Computed values

According to PBE, a P atom occupying a Se lattice site (site 4 of 4) in MnSe6Zn5 (Pmm2) (1-in-12 replacement) has a calculated gap between filled and empty levels of 0.000 eV and a calculated widest gap near the Fermi level of 0.314 eV. According to WC, a neutral vacant In site (site 3 of 3) in As2In6P3Sb (P-4m2) (24-atom host supercell) has a calculated gap between filled and empty levels of 0.000 eV. At the rigid-ion Morse (force field) level, magnesium metagermanate (MgGeO3) (C2/m) shows a lowest optical phonon at the zone centre (negative if imaginary) of 84.31 cm⁻¹. At the PBE+D3(BJ) level, an I atom occupying a Se lattice site in SSeZr (P3m1) (1-in-9 replacement) shows a calculated widest gap near the Fermi level of 0.490 eV and a calculated gap between filled and empty levels of 0.000 eV. Experimentally, SSeZr (P-3m1) has a band gap of 1.46 eV (single crystal, n-type, approximate). According to r2SCAN+D3(BJ), an ultrathin sheet of stannic oxide (SnO2) (P-3m1) (thickness of 2 layers) has an ionization potential of 8.71 eV. When SnO2 (rutile, P42/mnm) is measured, the ionisation energy is 8.5 eV. According to r2SCAN, NiAs-type CuSn (10-10) (7.1 Å slab) has a mean distance to the nearest neighbour of 2.534 Å, a distance between the film's outermost nuclei of 5.452 Å and a shortest distance between two atoms of 2.457 Å. At the PBEsol level, ordered Zr0.5Ti0.5N (110) (P4/mmm) (4.5 Å slab) (remark: doubtful: it includes the strain energy of another functional's geometry) shows a surface energy of 1.56 J/m2. At the rVV10 level, a neutral vacant Ge site (site 3 of 3) in ordered Ge1.5Si1.5N4 (Pm) (28-atom host supercell) (remark: doubtful: the moment doesn't fit the electron count, so bands are partly filled on this k-mesh) shows a net spin moment of the cell of 2.116 μB and a largest spin moment on one atom of 0.510 μB.